Simulation summary

With PBEsol, we obtain for tetragonal Ge₃Si [P4̄m2, tetragonal] (at 4 GPa) (remark: doubtful) a CBM effective mass of 0.39 m_e.
With optB86b-vdW, we obtain for rhombohedral Al₄BP₅ [R3m, rhombohedral] (on the lattice of Al4BAs5) a theoretical electronic band gap of 0.9 eV.
Calculations on trigonal Cd₂HgZn₃S₆ [P3m1, trigonal] with HSEsol+SOC yield a theoretical lowest direct band-gap energy E_dir of 1.737 eV.
With RPA@r2SCAN, we obtain for tetragonal YV₂Sn₂ [I4/mmm, tetragonal] a ΔH_f of -0.3 eV atom⁻¹.
Calculations on Ca2Ta2O7 [P-1] (on the lattice of Ca2V2O7) with r2SCAN yield a theoretical electronic band gap of 4.8 eV.
Calculations on tetragonal La₂NiZnC [P4/mmm, tetragonal] with PBEsol yield a basal-plane ρλ of 18.04 10⁻¹⁶ Ω m², a c-axis resistivity–mean free path product of 8.056 10⁻¹⁶ Ω m², a Poisson's ratio ν_H in the Hill approximation of 0.313, an isotropic aggregate V_P of 4.527 km s⁻¹, a transverse elastic wave velocity in the polycrystal of 2.362 km s⁻¹ and a θ_D from the mean sound velocity of 288.1 K.
With PBEsol, we obtain for tetragonal Ti₃ReAu₂ [P4/mmm, tetragonal] (remark: without LO-TO splitting) an ω_max(Γ) of 302 cm^-1.
Calculations on hexagonal YAuIn [P6̄2m, hexagonal] (on the lattice of YPdIn) with AM05 (remark: doubtful) yield a density of states within about 0.2 eV of the Fermi energy of 0.327 states/eV per atom.
With PET-OMat-S (machine-learned potential), we obtain for B2Ga2Al3As7 [R3m] a volume per atom of 21 Å^3/atom.
Calculations on cubic MgScZnNi [F4̄3m, cubic] with PBEsol (remark: without LO-TO splitting) yield an ω_max(Γ) of 280 cm^-1.
Calculations on orthorhombic V₆Mo₃ZnRu₂ [Immm, orthorhombic] with r2SCAN yield a ΔH_f of -0.2 eV atom⁻¹.
Calculations on Mn2AlB2 MAB phase [Cmmm] (+1% uniaxial strain along [100]) with PET-OMat-S (machine-learned potential) yield an E(ε) − E(0) of 1.006 meV atom⁻¹ and a uniaxial stress (tension positive) of 3.491 GPa.
Calculations on hexagonal Zr₄InSiC₂ [P6̄m2, hexagonal] with SevenNet-0 (machine-learned potential) yield a polycrystalline shear modulus in the Voigt-Reuss-Hill approximation of 49.37 GPa, an E_Hill of 131.9 GPa, a stiffness matrix element C11 of 196.2 GPa, a stiffness matrix element C12 of 101.6 GPa, a stiffness matrix element C13 of 105.0 GPa and a stiffness matrix element C33 of 186.4 GPa.
With r2SCAN, we obtain for Sc3PdGa3Ge2 [P-62m] a phonon-limited basal-plane resistivity at 300 K of 52.04 μΩ-cm, a phonon-induced electrical resistivity in the c direction at 300 K of 75.68 μΩ-cm, an electron-phonon coupling constant λ of 0.513 and an electronic mean free path ℓ at 300 K of 4.382 nm.
With PBEsol, we obtain for rhombohedral In₂Ga₅P₃Sb₄ [R3m, rhombohedral] a volume per atom of 26 Å^3/atom.
With PET-MAD-S 1.6 (machine-learned potential), we obtain for orthorhombic BeCd₂S₂Se [Imm2, orthorhombic] a ΔH_f of -0.8 eV atom⁻¹.
With PBEsol, we obtain for Zr2TaB6 [P6/mmm] (remark: without LO-TO splitting) an ω_max(Γ) of 827 cm^-1.
With PBEsol, we obtain for zinc-blende ZnS (+2% uniaxial strain along [110]) a volume per atom of 19 Å^3/atom. In experiments on unstrained ZnS (F-43m), the volume is 19.78 Å³/atom (diffraction).
With HSE06, we obtain for trigonal GeS [P3m1, trigonal] a theoretical electronic band gap of 1.1 eV. Measurements on GeS (Pnma) find a band gap of 1.6 eV.
With LDA+U, we obtain for orthorhombic Cu₂MgTiS₂Se₂ [Fmm2, orthorhombic] (remark: doubtful) a CBM effective mass of 1.05 m_e.
With HSE06, we obtain for trigonal Cs₂TiF₆ [P3̄m1, trigonal] a theoretical electronic band gap of 7.2 eV.
Calculations on orthorhombic VIr [Cmcm, orthorhombic] with PET-OMat-S (machine-learned potential) yield a ΔH_f of -0.5 eV atom⁻¹.
Calculations on rhombohedral BaCa₂SeO₆ [R3̄, rhombohedral] with optB88-vdW (remark: without LO-TO splitting) yield an ω_max(Γ) of 604 cm^-1.
With r2SCAN, we obtain for AuPd4In [P3m1] (on the lattice of AuAg4In) a ρ(300 K) of 34 μΩ-cm.